First-principles data

With HSE03, we obtain for cubic BAs in F-43m a computed Eg of 1.69 eV. Measurements on BAs (F-43m) find a band gap of 1.8 eV (approximate value).
With DFT-PBE, we obtain for iron diantimonide in #58 (fixed RuSb2 cell) a computed Eg of 0.00 eV. As measured, unstrained FeSb2 (marcasite, Pnnm) has a band gap of 0.03 eV (single crystal, electrical resistivity).
Calculations on SrCu2O2 in I41/amd with LDA+U yield a computed Eg of 2.21 eV. As measured, it has a band gap of 3.3 eV.
With PBE0@PBE, we obtain for SrAs2O6 in #162 (P = 8 GPa) a computed Eg of 6.77 eV.
Calculations on B6N5P in R3 (-2.4% biaxial strain in the (0001) plane) with HSE06@PBE yield a computed Eg of 4.50 eV.
Calculations on AlInGa2O6 in #164 with DFT-PBEsol yield a computed Eg of 2.15 eV.
With revPBE, we obtain for Ti4VCN4 in #160 a computed Eg of 0.00 eV.
With HSEsol, we obtain for a 2D form of MoSSe a computed Eg of 2.10 eV.
Calculations on a 2D form of TiZrPTe2 (uniaxial strain εyy = +4.8%, y in-plane and ⊥ shortest lattice vector) with DFT-PBEsol yield a computed Eg of 0.00 eV.
Calculations on NaCuSe in #129 with mBJ yield a computed Eg of 1.31 eV.
With r²SCANh, we obtain for YScGaN3 in #156 a computed Eg of 1.84 eV.
With DFT-PBEsol, we obtain for InAl2As3 in I-4m2 a computed Eg of 1.11 eV.
With DFT-PBE, we obtain for Zr3WRu2Si3 in #38 ((100) biaxial strain, ε = +0.5%) a computed Eg of 0.00 eV.
With DFT-PBE, we obtain for InAsF4 in #65 (fixed AgAsF4 cell) a computed Eg of 0.00 eV.
With HSE06@PBE, we obtain for matlockite-type BaFBr in P4/nmm a computed Eg of 6.07 eV. Experimentally, BaFBr (P4/nmm) has a band gap of 8.3 eV (excitation spectrum threshold).
With DFT (LDA), we obtain for TaNiGe2Si2 in #22 a computed Eg of 0.00 eV.
With GW (G0W0@PBE), we obtain for ScInN2 in #123 (under uniaxial strain of +2.4% in the [110] direction) a computed Eg of 0.69 eV.
Calculations on Zn5S2SeTe2 in #20 with DFT (LDA) yield a computed Eg of 1.08 eV.
With DFT (LDA), we obtain for TiWNbC2 in #160 a computed Eg of 0.00 eV.
With GW (G0W0@PBE), we obtain for B4 magnesium oxide (P = 6 GPa) a computed Eg of 5.95 eV. Experimentally, MgO (magnesia, Fm-3m) at ambient pressure has a band gap of 7.8 eV.
Calculations on NbW in #65 (P = 3 GPa) with DFT-PBE yield a computed Eg of 0.00 eV.
With RPBE, we obtain for Ge2ZrHfO6 in #25 a computed Eg of 1.48 eV.
With LAK, we obtain for Pb2ZrHfO6 in #25 a computed Eg of 2.80 eV.
Calculations on a 2D form of Sb2SeTe2 (+1% in-plane biaxial strain) with HSE06@PBE yield a computed Eg of 0.95 eV.